BeO4Te [I-4] / r2SCAN / cell volume per atom 14.8 Å^3/atom
2H-S2W / LDA / cell volume per atom 16.9 Å^3/atom [measured: volume = 17.68 Å³/atom (diffraction)]
H2TeO4 [P212121], -0.75% biaxial strain in the (001) plane / MACE-MPA-0+D3(BJ) (machine-learned potential) / cell volume per atom 12.0 Å^3/atom
Ge4Ni4Pd3Si [I4mm] / r2SCAN / cell volume per atom 13.7 Å^3/atom
CuFeOSe [P3m1] / CHGNet 0.3.0 (machine-learned potential) (remark: not the ground state) / cell volume per atom 16.5 Å^3/atom
Li2O5Sn2 [Ccc2], under uniaxial strain of +1% in the [010] direction / MACE-MPA-0 (machine-learned potential) / cell volume per atom 15.7 Å^3/atom
Al7BaCaGa [P2] / SevenNet-l3i5 (machine-learned potential) / cell volume per atom 22.5 Å^3/atom
C2SiTi [P3m1] / r2SCAN / cell volume per atom 11.7 Å^3/atom
N5Sc4Y [R-3m], under uniaxial strain of -0.5% in the [0001] direction / PBEsol / cell volume per atom 11.8 Å^3/atom
cubic SrTiO3 [Pm-3m], -1.5% uniaxial strain along [111] / SevenNet-l3i5 (machine-learned potential) / cell volume per atom 12.2 Å^3/atom [measured: unstrained SrTiO3 (Pm-3m): volume = 11.91 Å³/atom (diffraction)]
Bi5S12Sb3 [Pm] / PET-OMAD-S (machine-learned potential) / cell volume per atom 23.9 Å^3/atom
W3Mo [P2/m], +1.5% uniaxial strain along [100] / PBEsol / cell volume per atom 15.7 Å^3/atom
Cs6OBr4 [R-3c] / PBEsol / cell volume per atom 41.6 Å^3/atom
WCrS4 [P-6m2] / rVV10 / cell volume per atom 17.7 Å^3/atom
MgO4Zn3 [Pc] / r2SCAN / cell volume per atom 11.9 Å^3/atom
hcp Cu, at 6 GPa / PBEsol / cell volume per atom 11.0 Å^3/atom [measured: Cu (Fm-3m) at ambient pressure: volume = 11.81 Å³/atom (diffraction)]
N5Sb3 [Cmcm], under uniaxial strain of +2.4% in the [001] direction / PET-OMat-S (machine-learned potential) / cell volume per atom 14.3 Å^3/atom
anatase O2Ti, biaxially strained by -3% in the (100) plane / SevenNet-l3i5 (machine-learned potential) / cell volume per atom 11.3 Å^3/atom [measured: unstrained O2Ti (I41/amd): volume = 11.37 Å³/atom (298 K, diffraction)]
AlB2In2P5 [Cm] / SevenNet-l3i5 (machine-learned potential) / cell volume per atom 17.4 Å^3/atom
InAl2Sb2As [P3m1] / PBE+D4 / cell volume per atom 29.0 Å^3/atom
Sc2MnFeO6 [R3] / PET-OMat-S (machine-learned potential) (remark: not the ground state) / cell volume per atom 11.2 Å^3/atom
CoNiF4 [Cmmm], +2.4% biaxial strain in the (001) plane / PBE / cell volume per atom 12.1 Å^3/atom
Ga2LiRu [Fm-3m] / WC / cell volume per atom 13.5 Å^3/atom [measured: volume = 14.03 Å³/atom (diffraction)]
beta-Sn [I41/amd], -2.4% uniaxial strain along [110] / PBE+D3(BJ) / cell volume per atom 26.7 Å^3/atom [measured: unstrained Sn (I41/amd): volume = 27.06 Å³/atom (298 K, diffraction)]